DFT results

Task: estimate the PET-MAD-S 1.6 (machine-learned potential) result for willemite-II Si3N4.
Answer: ΔE relative to P31c 91.56 meV per atom

Task: estimate the GGA-PBEsol result for a sheet of SnCdTe2.
Answer: hole effective mass m_h* harmonically averaged over directions 0.779 m_e

Task: estimate the GGA-PBE result for NbW3CrN5 (space group P3m1).
Answer: net magnetization 0.07 μB per atom

Task: estimate the PBE+U result for Cs3CoF5 (space group P4/mbm).
Answer: E_f -2.70 eV atom⁻¹

Task: estimate the GGA-PBE result for Ni2CuSn (space group Amm2) (at 1.5 GPa).
Answer: density of electronic states g(E) within roughly 0.2 eV on either side of the Fermi level 0.623 states/eV per atom

Task: estimate the LDA result for rock-salt CsCl (space group Fm-3m) (at 1.5 GPa).
Answer: volume per atom 35.8 Å^3/atom
Experimentally, CsCl (Fm-3m) at ambient pressure has a volume of 43.24 Å³/atom (diffraction).

Task: estimate the PBE0@PBE result for InGa2N3 (space group R3) (biaxially strained by -1.2% in the (0001) plane).
Answer: theoretical band-gap energy 2.42 eV

Task: estimate the PBE+D3(BJ) result for Hf2TaS3Se3 (space group P3m1) (-3.6% biaxial strain in the (0001) plane, other dimensions held).
Answer: average distance from each atom to its closest neighbor 2.533 Å, minimum first-shell distance around Se 2.601 Å and distance from selenium to the furthest atom in its first coordination sphere 2.633 Å

Q: What does GGA-PBE give for Mn3InC (space group Pm-3m) (at the lattice parameters of Ti3InC)?
A: The density of electronic states g(E) within roughly 0.2 eV on either side of the Fermi level is 0.592 states/eV per atom, the spin polarisation near the Fermi level is -49.59 % and the largest local spin magnetic moment μ_spin is 3.452 μ_B.

Q: What does r²SCAN give for Ta3N5 (space group Imm2)?
A: The distance from nitrogen to the furthest atom in its first coordination sphere is 2.336 Å.

Q: What does GGA-PBE give for Sr2ZrRuO6 (space group P4/mmm) (at p = 2 GPa)?
A: The ΔV/V_0 is -1.269 %.

Q: What does GGA-PBE give for Hg2Ca2AsSb (space group P4mm)?
A: The E_f is -0.55 eV atom⁻¹.

Q: What does r²SCAN give for LiMnOS (space group P3m1) (remark: doubtful: the result may owe much to the strain of another method's geometry)?
A: The net magnetization is 0.85 μB per atom.

Task: estimate the PET-OMat-S (machine-learned potential) result for ScInBN3 (space group P-3m1).
Answer: E_f -0.10 eV atom⁻¹

Q: What does GGA-PBE give for Ge2CO6 (space group C222) (at p = 7.5 GPa)?
A: The cell parameter a is 4.816 Å, the unit cell dimension b is 8.467 Å, the c lattice constant is 5.549 Å, the density is 3.718 g/cm³, the average distance from each atom to its closest neighbor is 1.536 Å and the minimum first-shell distance around C is 1.377 Å.

Task: estimate the PBE+D3(BJ) result for 1T-TaSe2 (space group P-3m1) (biaxially strained by -0.75% in the (0001) plane) (remark: without LO-TO splitting).
Answer: highest optical phonon frequency at Γ 272 1/cm